DFT results

Crystal & Symmetry & Case & observed & Method & Remark & Result \\
\hline
Li & Im-3m & started as I-43d & - & PBE & doubtful: it includes the strain energy of another functional's geometry & energy relative to bcc 0.18 meV atom⁻¹ \\
BaMgZrTiO6 & F-43m & - & - & PBE+U & - & calculated smallest valence-to-conduction band gap at the same k-point 1.336 eV \\
ordered Mg₀.₅Cd₀.₅Te & #31 & - & - & PET-OMat-S+D3(BJ) (machine-learned potential) & - & ΔEf -0.58 eV/atom \\
Na₃AgS₂ & #72 & +1% biaxial strain in the (001) plane & - & HSE06@PBE & - & calculated smallest valence-to-conduction band gap at the same k-point 3.558 eV \\
ordered Sn₀.₁Si₀.₄Ge₀.₅ & #8 & -3% uniaxial strain along [001] & - & r2SCAN & - & cell length a 13.20 Å; b lattice parameter 4.018 Å; c-axis length 9.497 Å; ρ_calc 4.459 g/cm^3; avg. NN distance rNN 2.387 Å; shortest Si–X distance (X in the first shell) 2.349 Å \\
In₂NSb & #160 & - & - & PET-OMat-S (machine-learned potential) & - & cell volume per atom 24.7 Å3/atom \\
Sn₂CGe & #115 & - & - & PBE+D3(BJ) & - & θD^el 304.5 K \\
Zr₃SiO₈ & #10 & on the lattice of Sn3SiO8 & - & GLLB-SC & - & calculated Eg 5.55 eV \\
Na₅FeGe₂O₈ & #5 & - & - & PBE+U & - & net magnetic moment μ 0.31 μB per atom \\
pyrargyrite (silver thioantimonite) & - & -2.4% biaxial strain in the (0001) plane, other dimensions held & unstrained Ag3SbS3 (pyrargyrite, R3c): band gap 1.8 eV & HSE06@PBE & - & calculated Eg 0.93 eV \\
Co₂TiAg & #25 & - & - & PBEsol & - & DOS near EF (about ±0.2 eV) 0.938 states/eV per atom; mean magnitude of the group velocity on the Fermi surface 2.314 10⁵ m/s; spin polarisation near the Fermi level -22.99 %; largest local magnetic moment (spin contribution) 0.968 μ_B; polarization-averaged intraband plasma energy 3.541 eV; direction-averaged ρλ 11.06 10⁻¹⁶ Ω m² \\
Li2MnN2 & P-3m1 & -1.5% uniaxial strain along [1-100] & - & r2SCAN & without LO-TO splitting & ω_max(Γ) 697 cm-1 \\
TiSnS₃Se & #156 & -3% biaxial strain in the (0001) plane & - & PET-OMat-S+D3(BJ) (machine-learned potential) & - & ΔE vs. the undeformed cell 18.64 meV atom⁻¹; mean in-plane normal stress in the tension-positive convention -4.852 GPa \\
LaSiGeTaO₈ & #119 & - & - & SevenNet-0 (machine-learned potential) & - & bulk modulus K 162 GPa \\
VCr₂O₆ & #113 & - & - & PBE & - & DOS near EF (about ±0.4 eV) 0.337 states/eV per atom; spin polarisation near the Fermi level 85.56 %; largest local magnetic moment (spin contribution) 2.203 μ_B \\
Gd₂NBr₃ & #2 & - & - & PBE+U & - & net magnetic moment μ 0.00 μB per atom \\
ordered In₀.₅Al₀.₅P₀.₅Sb₀.₅ & #156 & - & - & PBE & - & ΔEf -0.23 eV/atom \\
NbSe2 & - & sheet & - & AM05 & - & work function Φ 5.53 eV \\
Li₂Ga & #194 & - & Li2Ga (Cmcm): volume 15.83 Å³/atom (diffraction) & revPBE & - & cell volume per atom 17.0 Å3/atom \\
nickel monoaluminide & #198 & on the lattice of PtAl & - & PBE & without LO-TO splitting & ω_max(Γ) 275 cm-1 \\
BiSbS₃ & - & ultrathin sheet & - & HSE06@PBE & - & calculated Eg 2.06 eV \\
rhombohedral LaAlO3 & R-3c & +1% biaxial strain in the (0001) plane & unstrained LaAlO3 (perovskite, R-3c): band gap 5.6 eV & LDA (VWN) & - & calculated smallest valence-to-conduction band gap at the same k-point 3.964 eV \\
dititanium nitride & #166 & - & - & r2SCAN & - & DOS near EF (about ±0.2 eV) 0.807 states/eV per atom; mean magnitude of the group velocity on the Fermi surface 3.047 10⁵ m/s \\
Ni₃Cu₃Sn₂ & #160 & - & - & r²SCAN+rVV10 & - & calculated Eg 0.00 eV \\
AlBP2 & C2/m & - & - & rVV10 & - & average P-site bond length (first coordination sphere) 2.016 Å \\
CsK₂ScV₂O₈ & #164 & -1% uniaxial strain along [11-20] & - & PBE & - & average Poisson strain 0.276 % \\
Ta₃Zr₂NbN₃ & #8 & +1% biaxial strain in the (001) plane & - & PBE & - & DOS near EF (about ±0.2 eV) 0.341 states/eV per atom \\
Si₃CO₈ & #5 & - & - & GLLB-SC & - & hole effective mass mh* harmonically averaged over directions 2.988 mₑ \\
YLaAl₂O₆ & #164 & on the lattice of YLuAl2O6 & - & MACE-MPA-0 (machine-learned potential) & - & bulk modulus K 215 GPa \\
CaBaZr2O6 & P4/mmm & - & - & PBE & - & ρ_calc 5.159 g/cm^3; avg. NN distance rNN 2.250 Å; cell length a 4.187 Å; c-axis length 8.370 Å; ⟨dNN⟩ (Zr site, 6-fold coordination) 2.093 Å \\
BaTiO2S & Pmm2 & - & - & PBEsol & - & hole effective mass mh* harmonically averaged over directions 0.802 mₑ \\
lutetium niobate & #115 & - & - & PBEsol & - & cell volume per atom 11.0 Å3/atom \\